Formula & Space group & Case & expt. & Method & Remark & Result \\
\hline
AcLaS$_2$Se$_2$Tl$_2$ & P2/m, #10 & - & - & r2SCAN & - & minimum optical phonon frequency ω$_{min}$ at the Γ point (imaginary modes negative) 18.50 cm^-1; one-third of the trace of the high-frequency dielectric tensor 6.370; long-wavelength refractive index n$_∞$ averaged over polarisation directions 2.524 \\
intermetallic TaMoRh$_6$ & P$\bar{6}$m2, #187 & - & - & PBEsol & - & minimum optical phonon frequency ω$_{min}$ at the Γ point (imaginary modes negative) 120.4 cm^-1; phonon contribution to the basal-plane electrical resistivity at 300 K 13.27 μΩ·cm; ρ$_c$ (phonon-limited, 300 K) 12.51 μΩ·cm; electron-phonon interaction constant lambda 0.265; electronic mean free path ℓ at 300 K 10.28 nm \\
Mg2Cd3S3Se2 & R3m & +3% biaxial strain in the (0001) plane & - & PET-MAD-S 1.6+D3(BJ) (machine-learned potential) & - & minimum optical phonon frequency ω$_{min}$ at the Γ point (imaginary modes negative) 30.43 cm^-1 \\
rubidium zinc fluoride (Rb$_3$ZnF$_6$) & P$\bar{1}$, #2 & - & - & r2SCAN & - & minimum optical phonon frequency ω$_{min}$ at the Γ point (imaginary modes negative) 40.42 cm^-1 \\
Be3Hg2ZnS6 & P3m1 & - & - & PET-OMat-S (machine-learned potential) & - & minimum optical phonon frequency ω$_{min}$ at the Γ point (imaginary modes negative) 24.56 cm^-1 \\
gallium indium arsenide (GaIn$_3$As$_4$) & P$\bar{3}$m1, #164 & +1.5% [1$\bar{1}$00]/[0001] shear strain & - & CHGNet 0.3.0 (machine-learned potential) & - & minimum optical phonon frequency ω$_{min}$ at the Γ point (imaginary modes negative) -85.60 cm^-1 \\
S$_2$Se$_2$Sn$_3$Te$_2$ & P3m1, #156 & - & - & rVV10 & - & minimum optical phonon frequency ω$_{min}$ at the Γ point (imaginary modes negative) 18.13 cm^-1 \\
lithium zirconium selenide (LiZrSe$_2$) & P$\bar{3}$m1, #164 & +0.75% strain applied along the [0001] axis & - & PBEsol & - & minimum optical phonon frequency ω$_{min}$ at the Γ point (imaginary modes negative) 144.4 cm^-1 \\
Cl$_4$K$_2$O$_2$Ru & I4/mmm, #139 & - & - & LDA & - & minimum optical phonon frequency ω$_{min}$ at the Γ point (imaginary modes negative) -99.89 cm^-1 \\
HfZr3Hg2 & P4mm & - & - & r2SCAN & - & minimum optical phonon frequency ω$_{min}$ at the Γ point (imaginary modes negative) 61.10 cm^-1 \\
CdHgMgTe$_4$Zn & Pm, #6 & - & - & HSE06 & - & minimum optical phonon frequency ω$_{min}$ at the Γ point (imaginary modes negative) 28.82 cm^-1 \\
intermetallic MgAg$_2$Al$_2$ & C2/m, #12 & (001) biaxial strain, ε = +1.2% & - & r2SCAN & - & minimum optical phonon frequency ω$_{min}$ at the Γ point (imaginary modes negative) 67.82 cm^-1 \\
ilmenite CdO$_3$Sn & R$\bar{3}$, #148 & (10$\bar{1}$0) biaxial strain, ε = -2.4% & - & PBEsol & - & minimum optical phonon frequency ω$_{min}$ at the Γ point (imaginary modes negative) 106.2 cm^-1 \\
GeLi$_2$S$_2$Se$_2$Sr & C2, #5 & (001) biaxial strain, ε = +2% & - & r2SCAN & - & minimum optical phonon frequency ω$_{min}$ at the Γ point (imaginary modes negative) 85.28 cm^-1; one-third of the trace of the high-frequency dielectric tensor 4.849; long-wavelength refractive index n$_∞$ averaged over polarisation directions 2.202 \\
rubidium scandium oxide (RbScO$_2$) & P6$_3$/mmc, #194 & -1% strain applied along the [1$\bar{1}$00] axis & - & CAM-B3LYP & - & minimum optical phonon frequency ω$_{min}$ at the Γ point (imaginary modes negative) 68.22 cm^-1 \\
intermetallic Sr$_2$PtAu & Amm2, #38 & - & - & r2SCAN & - & minimum optical phonon frequency ω$_{min}$ at the Γ point (imaginary modes negative) 63.24 cm^-1 \\
intermetallic SrNiAuZn & R3m, #160 & - & - & PBEsol & - & minimum optical phonon frequency ω$_{min}$ at the Γ point (imaginary modes negative) 73.41 cm^-1 \\
calcium aluminum sulfide (CaAl$_2$S$_4$) & R$\bar{3}$m, #166 & +1.5% [1$\bar{1}$00]/[0001] shear strain & - & r2SCAN+D3(BJ) & - & minimum optical phonon frequency ω$_{min}$ at the Γ point (imaginary modes negative) 57.31 cm^-1 \\
trigonal TaReS3Te & P3m1, #156 & - & - & r2SCAN+D3(BJ) & doubtful & minimum optical phonon frequency ω$_{min}$ at the Γ point (imaginary modes negative) 22.64 cm^-1 \\
tantalum indium carbide (Ta$_2$InC) & P6$_3$/mmc, #194 & - & - & SevenNet-0 (machine-learned potential) & - & minimum optical phonon frequency ω$_{min}$ at the Γ point (imaginary modes negative) 28.58 cm^-1 \\
kotulskite (PdTe) & P63/mmc & +0.5% biaxial strain in the (0001) plane & - & PET-OMat-S (machine-learned potential) & - & minimum optical phonon frequency ω$_{min}$ at the Γ point (imaginary modes negative) 64.46 cm^-1 \\
famatinite Cu$_3$S$_4$Sb & I$\bar{4}$2m, #121 & -1% strain applied along the [100] axis & - & PBEsol & - & minimum optical phonon frequency ω$_{min}$ at the Γ point (imaginary modes negative) 74.57 cm^-1 \\
Al4HfTiO10 & Amm2 & - & - & PBE0-1/3 & - & minimum optical phonon frequency ω$_{min}$ at the Γ point (imaginary modes negative) 93.26 cm^-1 \\
hafnium platinum silicide (HfPtSi) & F$\bar{4}$3m, #216 & - & - & r2SCAN & - & minimum optical phonon frequency ω$_{min}$ at the Γ point (imaginary modes negative) 183.5 cm^-1 \\
AcBrGeMg & R$\bar{3}$m, #166 & under 0.5 GPa pressure & - & HSE06+D3(BJ) & - & minimum optical phonon frequency ω$_{min}$ at the Γ point (imaginary modes negative) 39.09 cm^-1 \\
silver gallium selenide (AgGaSe$_2$) & R$\bar{3}$m, #166 & - & - & HSE06 & - & minimum optical phonon frequency ω$_{min}$ at the Γ point (imaginary modes negative) 30.81 cm^-1 \\
delafossite CuInO$_2$ & R$\bar{3}$m, #166 & uniaxially strained by +1.5% along [11$\bar{2}$0], zero transverse strain & - & HISS & - & minimum optical phonon frequency ω$_{min}$ at the Γ point (imaginary modes negative) 128.3 cm^-1 \\
intermetallic NbAl$_2$ & P6/mmm, #191 & - & - & HSE06 & - & minimum optical phonon frequency ω$_{min}$ at the Γ point (imaginary modes negative) 116.0 cm^-1 \\
copper scandium aluminum telluride (CuSc$_4$AlTe$_8$) & P$\bar{4}$2m, #111 & - & - & PET-OMat-S (machine-learned potential) & - & minimum optical phonon frequency ω$_{min}$ at the Γ point (imaginary modes negative) 12.08 cm^-1 \\
YVO4 & I41/amd & - & thermal conductivity 9.6 W/(m K) (zircon, single crystal, along a, 300 K, undoped), thermal conductivity 8.9 W/(m K) (in the basal plane, 295 K, quasi-one-dimensional flash method), thermal conductivity 9.5 W/(m K) (single crystal, along c, undoped, approximate literature average) & PBEsol & - & minimum optical phonon frequency ω$_{min}$ at the Γ point (imaginary modes negative) 88.90 cm^-1; mean κ$_{lat}$ (T = 300 K) 8.579 W/mK; κ$_{lat}$ ⊥ c at 300 K 7.537 W/mK; c-axis lattice thermal conductivity at 300 K 10.66 W/mK; orientation-averaged phonon thermal conductivity at 300 K for isotopically pure material 8.587 W/mK \\
zirconium vanadium copper nitride (ZrV$_2$CuN) & P4/mmm, #123 & in the ZrTi$_2$CuN lattice & - & HSE06 & - & minimum optical phonon frequency ω$_{min}$ at the Γ point (imaginary modes negative) 90.75 cm^-1 \\
zirconium titanium oxide (ZrTiO$_4$) & C2, #5 & (001) biaxial strain, ε = -1.5% & - & PBEsol & - & minimum optical phonon frequency ω$_{min}$ at the Γ point (imaginary modes negative) 82.09 cm^-1 \\